First-principles data

[r2SCAN meta-GGA] Ba2Zn2As2O (P-4m2): formation energy = -1.35 eV/atom
[r2SCAN meta-GGA] BaAuGe (P63/mmc) (remark: the magnetic order is undecided): net magnetic moment = 0.05 μB/atom
[DFT (PBE)] Y3Sc3ReTe2 (P-62m): spin polarisation of the current, negative for the minority spin = 0.0 %, ratio of the highest to the lowest plasma frequency = 1.12
[r2SCAN meta-GGA] TiNb16Cu (P-31m): calculated band gap = 0.00 eV
[HSE06 hybrid DFT] YAl3O6 (C2/m): calculated least direct gap = 6.78 eV
[r2SCAN meta-GGA] SrPd3Be2 (P6/mmm): density = 7.51 g/cm³, energy above competing phases = -18 meV/atom, states at Fermi level = 0.29 per eV per atom
[r2SCAN meta-GGA] Na3N (R-3m): formation energy = -0.03 eV/atom
[PBEsol, quasi-harmonic to first order] ZrSi (Fm-3m): mean linear thermal expansion at 300 K by PBEsol = 6.8 10⁻⁶/K, mean linear thermal expansion from 300 to 1000 K by PBEsol = 7.6 10⁻⁶/K, mean Grüneisen parameter at 300 K by PBEsol = 1.27; vs measured: ZrSi (phase not stated): linear thermal expansion coefficient 8.3 10⁻⁶/K
[r2SCAN meta-GGA] K2Mg(TeO3)2 (R-3m): calculated band gap = 4.31 eV
[HSE06 hybrid DFT] Cs3BiBr6 (P42/m): calculated least direct gap = 4.35 eV
[HSE06 hybrid DFT] WO3 (I41md): calculated band gap = 4.52 eV; vs measured: WO3 (γ, monoclinic I): band gap 2.6 eV (298 K)
[r2SCAN meta-GGA] NaSnN (P63mc): density-of-states mass of the electrons = 0.22 mₑ, electron mass in the lightest direction = 0.21 mₑ, electron mass in the heaviest direction = 0.23 mₑ, electrons' distance to the next band at their edge = 1.49 eV, density-of-states mass of the holes = 6.61 mₑ, hole mass in the lightest direction = 0.49 mₑ
[r2SCAN meta-GGA] NaGaSi (P4/nmm): net magnetic moment = 0.00 μB/atom
[rev-vdW-DF2] AsTeCl (C2/m): net magnetic moment = 0.00 μB/atom
[r2SCAN meta-GGA] Li4RuRhSi3 (P3m1): formation energy = -0.40 eV/atom
[HSE06 hybrid DFT] Cs2AgAsBr6 (Fm-3m): calculated band gap = 1.39 eV
[r2SCAN+rVV10] Zr2O3(CNO)2 (P-1): static dielectric constant = 10.5
[HSE06+D3] AgHgNO3 (P-6m2): volume = 15.2 Å³/atom
[r2SCAN meta-GGA] CmCl3 (P63/m): formation energy = -2.55 eV/atom
[r2SCAN+rVV10] Ba3Pb5S8 (P1): density-of-states mass of the electrons = 0.45 mₑ, electron mass in the lightest direction = 0.37 mₑ, electron mass in the heaviest direction = 0.59 mₑ, electrons' distance to the next band at their edge = 0.09 eV, density-of-states mass of the holes = 0.33 mₑ, hole mass in the lightest direction = 0.34 mₑ
[HSE06 hybrid DFT] NaSbS2 (Cc): calculated least direct gap = 1.73 eV; vs measured: NaSbS2 (alloy, Fm-3m): smallest direct gap 2.0 eV (film, optical absorption)
[r2SCAN+rVV10] Ba3SnO5 (I4cm): formation energy = -2.61 eV/atom
[r2SCAN meta-GGA] LiTb2CdPb2 (P3m1): volume = 25.1 Å³/atom
[r2SCAN+rVV10] TlPSe2S (Cmmm): net magnetic moment = 0.00 μB/atom
[PET-MAD, harmonic, on a structure that the potential relaxed and DFT didn't] YAg3Al2 (P6/mmm), element: Y: lowest optical phonon at Γ (negative if imaginary) by a learned potential = 26 cm⁻¹, highest phonon at Γ without the LO shift by a learned potential = 309 cm⁻¹, lowest phonon among the waves that double the cell (negative if imaginary) by a learned potential = -25 cm⁻¹, most imaginary phonon (negative, or 0 if there is none) by a learned potential = -25 cm⁻¹, top of the phonon spectrum by a learned potential = 327 cm⁻¹
[r2SCAN, of the electrons alone, at long wavelengths] ordered In0.5Al0.5N (Pmc21): refractive index = 2.346, birefringence = 0.056
[r2SCAN+rVV10, quasi-harmonic to first order] PrSbTe (P4/nmm): mean linear thermal expansion at 300 K by r2SCAN = 12.1 10⁻⁶/K, mean linear thermal expansion from 300 to 1000 K by r2SCAN = 12.4 10⁻⁶/K, mean Grüneisen parameter at 300 K by r2SCAN = 1.69, thermal pressure coefficient at 300 K by r2SCAN = 2.27 MPa/K
[r2SCAN+rVV10] NaNbO3 (R3c): density = 4.60 g/cm³, energy above competing phases = -51 meV/atom, cohesive energy = 6.07 eV/atom; vs measured: NaNbO3 (orthorhombic, Pbcm): density 4.55 g/cm³
[r2SCAN meta-GGA] LiLa2Sn4 (Amm2): phonon-limited resistivity at 300 K = 37.9 μΩ cm
[r2SCAN+D4] GaPCl8 (P-4m2): field gradient Vzz at Cl = 32.51 10²¹ V/m², asymmetry η of the gradient at Cl = 0.03, quadrupole resonance frequency of ³⁵Cl = 32.11 MHz, quadrupole coupling of ³⁵Cl = 64.22 MHz
[r2SCAN meta-GGA] InBi3 (Im-3m): density = 9.43 g/cm³, energy above competing phases = 95 meV/atom, cohesive energy = 2.26 eV/atom, states at Fermi level = 0.59 per eV per atom
[r2SCAN meta-GGA] BeSeO4 (I-4): net magnetic moment = 0.00 μB/atom